At the GW (G₀W₀@PBE) level, C4H5N3O5 [P-1] shows a calculated band gap of 4.97 eV. According to HSEsol, rock salt NiO (AFM, alternating (111) planes) has a calculated band gap of 4.46 eV. Experiment gives NiO (rocksalt (cubic), Fm-3m) a band gap of 4.0 eV. According to MACE-MPA-0 (machine-learned potential), CoPd2NiSi4 [Pm] (-3% biaxial strain in the (001) plane, other dimensions held) has an energy relative to the unstrained cell of 32.23 meV/atom and a mean in-plane stress, positive in tension of -14.32 GPa. At the LDA level, TaFeBa2O6 [P4/mmm] ((001) in-plane biaxial strain of -0.8%) (remark: not the ground state) shows a magnetic moment of 0.39 μB per atom.